KNa2SbS4 (space group I-42m) was studied in PBE, where its volume equals 26.1 Å3/atom.

ordered Mg0.75Zn0.25Se0.25S0.75 (space group Cm) was studied in r²SCAN, where its volume equals 22.7 Å3/atom.

Within rigid-ion Morse (force field), ordered Mg0.5Zn0.5SnO3 (space group R3) is found to have a volume of 11.3 Å3/atom.

LaLuTaNbO8 (space group P2) was studied in MACE-MPA-0 (machine-learned potential), where its volume equals 13.2 Å3/atom.

Within PBE+D3(BJ), In3AlTeSe3 (space group P3m1) is found to have a volume of 29.8 Å3/atom.

Within MACE-MPA-0 (machine-learned potential), In4N3Br3 (space group Cm) is found to have a volume of 25.0 Å3/atom.

Cu2MnSnS4 (copper manganese tin sulfide) (space group Fmm2) was studied in PBEsol, where its volume equals 19.7 Å3/atom.

Mg3Zn2HgO6 (space group C2) was studied in PBE+U+D3(BJ), where its volume equals 12.8 Å3/atom.

Within PBE, ordered PbSn0.5Ge0.5Cl4 (space group P2/m) is found to have a volume of 27.7 Å3/atom.

Within PBEsol, B3SbAs2 (space group Imm2) is found to have a volume of 15.0 Å3/atom.

Within MACE-MPA-0 (machine-learned potential), ScVGe2Si2 (space group Amm2) is found to have a volume of 15.7 Å3/atom.

Within PBE+D3(BJ), ordered SnS0.75Se1.25 (space group Pm) is found to have a volume of 24.4 Å3/atom.

SrMnO3 (space group P63/mmc) was studied in PBEsol (remark: not the ground state), where its volume equals 12.1 Å3/atom.

ScInGa2O6 (space group R3) was studied in MACE-MPA-0 (machine-learned potential), where its volume equals 11.3 Å3/atom.

Within PBEsol+D3(BJ), GaS (space group R-3m) is found to have a volume of 20.7 Å3/atom. When GaS (P63/mmc) is measured, the volume is 21.57 Å³/atom (diffraction).

Within PBE+D3(BJ), W2MoS3Se3 (space group Cm) is found to have a volume of 18.6 Å3/atom.